IrInCdS4 [Imma] by DFT (r2SCAN) → bulk modulus 89 GPa
Be2TaC2 [I4/mmm] by DFT (r2SCAN) → ΔH_f 0.1 eV/atom
LaNi2Ge2 [I4/mmm] by DFT (r2SCAN) → crystal density 7.70 g/cm^3, atomisation energy per atom 4.90 eV/atom, density of states at the Fermi level 0.792 per eV per atom
Sn3Li2O7 [C2/m], gap: HSE06, wavelength: 589, thickness: 500 by r2SCAN+rVV10 with independent particles and HSE06's gap, at long wavelengths → static refractive index in the independent-particle approximation 1.85, long-wavelength birefringence in the independent-particle approximation 0.116
AuRbO2 [Cmcm] by DD-r2SCANH with spin-orbit coupling → energy by which the lowest direct gap exceeds the band gap with the DD-r2SCANH functional 0.50 eV
MnAgCsF6 [F-43m] by r2SCAN+U → site magnetic moment (max.) 2.59 Bohr magnetons, saturation magnetic polarisation J_s 0.00 T, energetic preference for ferromagnetism over the lowest-lying alternative ordering -2 meV per magnetic atom
AgLi3O2 [Ibam] by TASK → calculated direct–fundamental bandgap difference (TASK) 0.35 eV
lanthanum fluoride [P63/mmc] by optB86b-vdW → total magnetic moment per atom 0.0 μ_B/atom
Ag5Mg [P-62m] by DFT (r2SCAN) → crystal density 8.96 g/cm^3, signed distance to the hull of all other phases (positive above) 7 meV atom⁻¹, atomisation energy per atom 2.76 eV/atom, density of states at the Fermi level 0.27 per eV per atom
Co2Zn3 [P4132] by DFT (r2SCAN) → total magnetic moment per atom 0.6 μ_B/atom
inverse spinel copper ferrite [Imma], double counting: following, kelvin: 600 by PBEsol+DMFT at 600 K, paramagnetic → band gap of the paramagnetic state from DMFT 2.7 eV, DMFT long-time local moment along one axis in the paramagnetic state, maximum over sites 4.7 Bohr magnetons, maximum instantaneous local moment along a single axis (DMFT) 4.74 Bohr magnetons
VAl3O6 [P-1] by r2SCAN+U → ΔH_f -3.2 eV/atom
B2C [P4/mmm] by hybrid DFT (HSE06) → calculated E_g^dir 2.72 eV
RbMnF4 [P4/mmm] by DFT (PBE) → total magnetic moment per atom 0.7 μ_B/atom
SnThI6 [P-31c] by DFT (r2SCAN) → crystal density 5.09 g/cm^3, signed distance to the hull of all other phases (positive above) 28 meV atom⁻¹, atomisation energy per atom 3.16 eV/atom
LiMnP [Pnma], double counting: following, kelvin: 600 by PBEsol+DMFT at 600 K → magnetic-ion character at the poorer band edge in DMFT, set to 0 if gapless or if a wide band determines the gap 49 %
VTa4As3P2 [P63/mmc] by DFT (r2SCAN) → G-modulus 116 GPa, modulus of elasticity in tension 285 GPa
HgAg2O2 [C2/c], non-spin-polarized by r2SCAN+rVV10 → volume 16 Å^3/atom; vs lab value: HgAg2O2 (P43212): volume = 16.05 Å³/atom (diffraction)
BaPtO3 [P63/mmc] by DFT (PBE) → ΔH_f -1.5 eV/atom
SFMO [P21/c] by r2SCAN+U → crystal density 5.62 g/cm^3, signed distance to the hull of all other phases (positive above) 5 meV atom⁻¹; vs lab value: Sr2FeMoO6 (double perovskite, P4/mmm): density = 5714 kg/m³
Mn2SrN2 [I4/mmm] by DFT (r2SCAN) → volume 13 Å^3/atom
YGe3 [Cmcm] by DFT (PBE) → crystal density 6.08 g/cm^3, signed distance to the hull of all other phases (positive above) 17 meV atom⁻¹, atomisation energy per atom 4.31 eV/atom, density of states at the Fermi level 0.33 per eV per atom
AgCu3Ho2Si4 [P-4m2] by DFT (r2SCAN) → ΔH_f -0.6 eV/atom
SnCuMn [P4/nmm] by DFT (r2SCAN) → volume 18 Å^3/atom
Mg3BaKP3 [P4/nmm] by LAK → total magnetic moment per atom 0.0 μ_B/atom
BeNaP [P-6m2] by LAK → crystal density 2.02 g/cm^3, signed distance to the hull of all other phases (positive above) 24 meV atom⁻¹
Cu2CoS2 [I-4m2] by r2SCAN+rVV10 → volume 15 Å^3/atom
LiClO4·H2O [P1] by r2SCAN+rVV10 → crystal density 2.39 g/cm^3, atomisation energy per atom 3.24 eV/atom
hafnium oxide [Pmn21] by DFT (r2SCAN) → crystal density 10.50 g/cm^3, signed distance to the hull of all other phases (positive above) 42 meV atom⁻¹, atomisation energy per atom 7.81 eV/atom; vs lab value: HfO2 (phase not stated): density = 10.2 g/cm³, cohesive energy = 7.815 eV per atom (heats of formation)
Cs4Mo2O7(O2) [P1], no spin by r2SCAN+U → calculated E_g^dir 2.35 eV
Ga2Co2O5 [C2/m] by r2SCAN+U → site magnetic moment (max.) 2.57 Bohr magnetons, saturation magnetic polarisation J_s 0.00 T, energetic preference for ferromagnetism over the lowest-lying alternative ordering -52 meV per magnetic atom
Mg3As2Cl12 [P3] by hybrid DFT (HSE06) → calculated E_g^dir 5.20 eV